Computed values

| compound | symmetry | system | method | remark | result | experiment |
|---|---|---|---|---|---|---|
| β-H2CoO2 | - | - | rev-vdW-DF2 | - | volume per atom 7.7 Å^3/atom | - |
| tetragonal NaNbO3 | P4/mbm | +1% biaxial strain in the (110) plane | DFT (PBE) | - | calculated VBM–CBM gap 1.61 eV | unstrained NaNbO3 (perovskite, Pbcm): band gap 3.3 eV |
| NiCoMo2 | Pmmm, no. 47 | - | DFT (PBEsol) | doubtful: it includes the strain energy of another functional's geometry | formation enthalpy 0.00 eV per atom | - |
| Ti5CN4 | R-3m, no. 166 | - | PET-OMAD-S (machine-learned potential) | - | formation enthalpy -1.78 eV per atom | - |
| L10 PtZn | P4/mmm | +2% biaxial strain in the (001) plane | DFT (PBE) | - | a-axis lattice constant 2.934 angstrom; c-axis length 3.430 angstrom; density 14.65 g/cm^3; mean nearest-neighbour (NN) spacing 2.692 angstrom; minimum first-shell coordination distance d_min of Pt 2.692 angstrom; longest Pt–neighbour distance in the first coordination sphere 2.934 angstrom | unstrained PtZn (P4/mmm): a = 2.864, c = 3.51 Å (diffraction) |
| GaCuSSe | Cc, no. 9 | biaxial ε_∥ = +2.4%, (100) plane | RPBE | doubtful: the gap is so narrow that the bands may be inverted | directional harmonic mean hole mass ⟨1/m_h*⟩⁻¹ 0.477 mₑ | - |
| YGdN2 | P-6m2, no. 187 | - | AM05+U | doubtful: the gap is so narrow that the bands may be inverted | directional harmonic mean hole mass ⟨1/m_h*⟩⁻¹ 0.325 mₑ | - |
| Al4NiCo3 | R3, no. 146 | - | EAM (force field) | - | volume per atom 14.1 Å^3/atom | - |
| MgBe3O4 | I-42m, no. 121 | biaxial ε_∥ = -0.5%, (100) plane | MACE-MPA-0 (machine-learned potential) | - | elastic strain energy 0.316 meV atom⁻¹; average in-plane stress (tensile positive) -1.251 GPa | - |
| ordered W0.5Mo0.5SSe | - | ultrathin sheet, in-plane strain: +2.25%, biaxial | DFT (PBE) | - | VBM depth below vacuum 5.32 eV | - |
| Au | Fm-3m, no. 225 | biaxial ε_∥ = -0.75%, (001) plane | DFT (r2SCAN) | - | calculated VBM–CBM gap 0.00 eV | unstrained Au (Fm-3m): band gap 0 eV (a metal, no gap) |
| ordered Cd0.5Mg0.5S0.5Se0.5 | P3m1, no. 156 | biaxial ε_∥ = -0.75%, (0001) plane | DFT (PBE) | - | a-axis lattice constant 4.195 angstrom; c-axis length 6.877 angstrom; density 3.925 g/cm^3; mean nearest-neighbour (NN) spacing 2.518 angstrom; minimum first-shell coordination distance d_min of Mg 2.462 angstrom; longest Mg–neighbour distance in the first coordination sphere 2.574 angstrom | - |
| ordered Ba0.5Ca0.5SnO3 | P4/mmm, no. 123 | biaxially strained by -2.4% in the (001) plane, cell otherwise fixed | DFT-LDA | - | average in-plane stress (tensile positive) -11.80 GPa | - |
| 1T-CrSe2 | - | biaxial ε_∥ = -1.5%, (0001) plane | rev-vdW-DF2 | - | density of states within about 0.2 eV of the Fermi energy 0.583 states/eV per atom; mean Fermi velocity ⟨v_F⟩ 3.564 10⁵ m/s; spin polarization P close to the Fermi level 73.31 %; largest local spin magnetic moment μ_spin 2.438 μ_B; elastic strain energy 3.442 meV atom⁻¹; average in-plane stress (tensile positive) -1.732 GPa | - |
| Mg2PI | P3m1 | on the lattice of Mg2PBr | hybrid DFT (HSE06) | - | calculated VBM–CBM gap 2.95 eV | - |
| GaB3Sb4 | Amm2, no. 38 | - | PET-OMat-S (machine-learned potential) | - | elastic-constant Debye temperature T_D 345.9 K | - |